Calculated properties

| Formula | Space group | Method | Result | experiment |
|---|---|---|---|---|
| Pb2MoO5 | Cc | r2SCAN | ΔEf -1.7 eV per atom | Pb2MoO5 (C2/m): formation enthalpy -1274 kJ/mol (298.15 K, solution calorimetry) |
| MgPdAs | I4/mmm | r2SCAN | ΔEf -0.6 eV per atom | - |
| copper zinc phosphide (CuZnP) | P63mc, No. 186 | r2SCAN | ρ 5.55 g/cc; ΔE vs. competing phases 24 meV/atom; cohesive energy of the solid 3.10 eV per atom; electronic DOS g(EF) 0.08 per eV per atom | - |
| 1T-RhTe2 | P-3m1, No. 164 | r²SCAN+rVV10 | largest plasma energy ħω_p along any direction 5.78 eV; mean plasma frequency ωp,∥ parallel to the layers 5.78 eV | - |
| RbLi2FeF6 | R-3 | r²SCAN+U | ΔEf -2.9 eV per atom | - |
| TiP-type HfP | - | phonons alone in r²SCAN, at 300 K | electron mean free path λ (300 K) 9.6 nm | - |
| KIBrCl | C2/m, No. 12 | r²SCAN+rVV10 | volume per atom 35 A^3/atom | - |
| Be4AlAsSe4 | I-4, No. 82 | r²SCAN+rVV10 | large-polaron mass m_pol (holes) 0.805 m_0; Fröhlich coupling constant for holes 0.58; Fröhlich polaron binding energy for holes 34.3 meV; average LO phonon energy 59 meV; zero-frequency permittivity ε(0) used in polaron modelling 8.5 | - |
| spinel Li2ZnCl4 | - | r2SCAN | r2SCAN electronic dielectric constant 3.00 | - |
| Ca3MgSi2 | Pmc21 | r²SCAN+rVV10 | ΔEf -0.5 eV per atom | - |
| HoZrN2 | R-3m | r2SCAN | volume per atom 13 A^3/atom | - |
| yttrium copper hydride (YCu2H) | P4/nmm, No. 129 | PBE | theoretical Eg 0.0 eV | - |